We ran DFT-PBEsol on AgCuZn2 (space group P4/mmm) (+3% uniaxial strain along [110]) and found that its density of electronic states g(E) within roughly 0.2 eV on either side of the Fermi level is 0.244 states/eV per atom, its mean magnitude of the group velocity on the Fermi surface is 12.38 10⁵ m/s, its total energy per atom referenced to zero strain is 4.158 meV per atom and its σ_uniaxial (tensile > 0) is 3.415 GPa.
When B2 YIr (space group Pm-3m) is calculated with DFT-PBEsol (remark: doubtful: the k-mesh, or the interpolation on it, may be too coarse), the density of electronic states g(E) within roughly 0.2 eV on either side of the Fermi level is 0.246 states/eV per atom and the mean magnitude of the group velocity on the Fermi surface is 2.345 10⁵ m/s.
We ran HSE06@PBE on SiO2 (space group Fd-3m) (+2.4% uniaxial strain along [111]) and found that its calculated lowest direct bandgap is 7.032 eV. When unstrained SiO2 (P42/mnm) is measured, the optical gap is 8.75 eV (single crystal, 290 K, optical absorption threshold).
We ran mBJ on GeHfO4 (space group Cmmm) and found that its effective mass of electrons is 0.41 m_0.
We ran DFT-PBE on Dy2ScFe2 (space group P4/mbm) and found that its V/N is 21.1 Å^3/atom.
When La2Co3 (space group Cmce) (+2% biaxial strain in the (001) plane, other dimensions held) is calculated with DFT-PBEsol (remark: doubtful), the total energy per atom referenced to zero strain is 8.021 meV per atom.
When WMoS2Se2 (space group P-6m2) (-3% biaxial strain in the (0001) plane) is calculated with HSE06@PBE, the calculated VBM–CBM gap is 1.34 eV. Measurements on WMoS2Se2 (alloy, P63/mmc) find an optical gap of 1.74 eV (nanostructure, UV-Vis absorbance).
When Ni2HgSi (space group P4/mmm) is calculated with DFT-PBE, the density of electronic states g(E) within roughly 0.2 eV on either side of the Fermi level is 0.355 states/eV per atom, the mean magnitude of the group velocity on the Fermi surface is 6.040 10⁵ m/s, the Voigt–Reuss–Hill shear modulus is 41.65 GPa, the Young's modulus (Voigt–Reuss–Hill average) is 113.3 GPa, the elastic constant C11 is 209.5 GPa and the elastic constant C12 is 130.4 GPa.
We ran DFT-PBE on alpha-WO3 (space group P4/nmm) (+3% shear strain between [001] and [110]) (remark: doubtful) and found that its effective mass of electrons is 0.25 m_0. In experiments on unstrained WO3 (P21/c), the electron mass is 0.9 m_e (298 K, approximate value).
When zinc-blende ScN is calculated with DFT-PBE, the polycrystalline Poisson's ratio ν (Hill average) is 0.353, the polycrystalline longitudinal elastic wave velocity vl is 7.724 km/s, the aggregate shear-wave velocity VS is 3.681 km/s and the Debye temperature derived from elastic moduli is 504.4 K. Measurements on ScN (Fm-3m) find a Debye temperature of 721 K.
We ran DFT-PBEsol on Ge5Si9 (space group Imm2) and found that its length of lattice vector a is 3.902 Å, its b-axis length is 3.903 Å, its lattice parameter c is 38.50 Å, its crystal density is 3.489 g/cm³, its ⟨dNN⟩ is 2.380 Å and its shortest Ge nearest-neighbour distance is 2.394 Å.
We ran DFT-PBE on HfS3 (space group P21/m) and found that its calculated VBM–CBM gap is 1.01 eV. Experimentally, HfS3 (P21/m) has an optical gap of 1.95 eV (ZrSe3 type, diffuse reflectance spectroscopy).
We ran DFT-PBE on LiCuO (space group I4/mmm) and found that its hole effective mass (harmonic mean over directions) is 3.164 m_0.
When HfSnSi2O8 (space group I-4m2) is calculated with MACE-MPA-0 (machine-learned potential), the incompressibility is 205 GPa.
We ran PET-OMat-S (machine-learned potential) on EuPd2As2 (space group P4/mmm) and found that its V/N is 19.8 Å^3/atom.
When Pt2GePb (space group Pmn21) is calculated with DFT-PBE, the formation energy per atom is -0.30 eV/atom.
We ran MEAM (force field) on Mn2Co3Ni3 (space group Pmm2) (+6.75% shear strain between [100] and [001]) and found that its total energy per atom referenced to zero strain is 14.14 meV per atom and its shearing stress is 5.981 GPa.
When wurtzite InSb (+0.75% shear strain between [0001] and [11-20]) is calculated with DFT (r2SCAN), the softest optical mode frequency at q = 0 (negative if unstable) is 31.61 1/cm.
We ran PET-OMat-S (machine-learned potential) on Ru3Co2NiAl6 (space group Cmmm) and found that its incompressibility is 177 GPa.
We ran PBE+U on Ba3Gd2Al5Sn (space group P-6m2) and found that its length of lattice vector a is 5.906 Å and its lattice parameter c is 10.73 Å.
We ran DFT (r2SCAN) on beta-SiBr4 (at 1.5 GPa) (remark: doubtful) and found that its hole effective mass (harmonic mean over directions) is 2.429 m_0.
We ran SevenNet-l3i5 (machine-learned potential) on LaTiAsO6 (space group P312) and found that its formation energy per atom is -2.54 eV/atom.
We ran DFT (r2SCAN) on TaNbP2 (space group Pm) and found that its crystal density is 7.775 g/cm³, its ⟨dNN⟩ is 2.430 Å, its length of lattice vector a is 6.194 Å, its b-axis length is 3.240 Å, its lattice parameter c is 10.72 Å and its β (conventional cell) is 90.01 deg.
When TaWCo6 (space group P4/mmm) (+1.6% biaxial strain in the (001) plane) is calculated with CHGNet 0.3.0 (machine-learned potential), the total energy per atom referenced to zero strain is 2.977 meV per atom and the ⟨σ∥⟩ (tension positive) is 2.570 GPa.